First-principles data

1. Ca2NI (space group P63/mmc): B3LYP calculated direct gap Eg,dir 4.019 eV
2. rubidium hydride (space group P6₃/mmc, No. 194): DFT-PBEsol V/N 25.5 A^3/atom [lab value: RbH (Fm-3m): volume = 27.35 Å³/atom (298 K, diffraction)]